Calculated properties

At the r2SCAN level, Ac₂Sn₂O₇ (space group Imma) shows a V/N of 15 Å³/atom.
According to r2SCAN, Hf₂PbB (space group P6₃/mmc) has a V/N of 19 Å³/atom.
According to HSE06, ordered Na₀.₅Li₀.₅I₀.₅Br₀.₅ (space group P3m1) has a V/N of 34 Å³/atom.
At the r2SCAN+D4 level, Pt₂Te₃ (space group Pmmn) shows a V/N of 29 Å³/atom. In the lab, Pt2Te3 (R-3m) shows a volume of 23.54 Å³/atom (diffraction).
According to PBE, SrNb₂CN₂ (space group P3̄m1) has a V/N of 13 Å³/atom.
At the r2SCAN+rVV10 level, Au3In2 (space group P-3m1) shows a V/N of 21 Å³/atom.
At the r2SCAN level, KVO2(TeO3) (space group Pna21) shows a V/N of 15 Å³/atom. In the lab, KVO2(TeO3) (P21/c) shows a volume of 15.41 Å³/atom (293 K, diffraction).
According to r2SCAN, La2BeTiO6 (space group R-3) has a V/N of 11 Å³/atom.
At the PBE level, KTh₂Te₆ (space group Amm2) shows a V/N of 37 Å³/atom.
At the r2SCAN+rVV10 level, Rb₆Ba₃P₄S₁₆ (space group P4̄2m) shows a V/N of 29 Å³/atom.
At the LDA level, Th₃RuSb₃ (space group I4̄m2) shows a V/N of 28 Å³/atom.
According to r2SCAN, Li₂(OH)I (space group Pnma) has a V/N of 19 Å³/atom. Experiment gives Li2(OH)I (Pnma) a volume of 19.12 Å³/atom (diffraction).
At the r2SCAN level, SrAl₂SiC₃ (space group P4₂/mmc) shows a V/N of 13 Å³/atom.
According to r2SCAN+rVV10, CaSn₂N₂ (space group P3̄m1) has a V/N of 18 Å³/atom.
According to r2SCAN+rVV10, CsPd₂TlGe₂ (space group P4mm) has a V/N of 26 Å³/atom.
According to PBE, CsCl-type RuSi (space group Pm-3m) has a V/N of 13 Å³/atom.
At the r2SCAN+rVV10 level, KI (space group Pm-3m) shows a V/N of 38 Å³/atom. Experiment gives KI (Fm-3m) a volume of 43.78 Å³/atom (diffraction).
According to r2SCAN, LaYNi₃ (space group Cmc2₁) has a V/N of 18 Å³/atom.
At the r2SCAN+rVV10 level, HfTiSe (space group P4/nmm) shows a V/N of 19 Å³/atom.
According to r2SCAN, PdGa₂ (space group Fm3̄m) has a V/N of 17 Å³/atom.
At the PBE level, Ba2Pt2Zn (space group Immm) shows a V/N of 26 Å³/atom.
According to r2SCAN+rVV10, Ba2Pb2Ti3O10 (space group Fmm2) has a V/N of 13 Å³/atom.
At the r2SCAN level, TiNbPt8 (space group Amm2) shows a V/N of 15 Å³/atom.
According to r2SCAN, BaAg₂SiSe₄ (space group I4̄2m) has a V/N of 26 Å³/atom.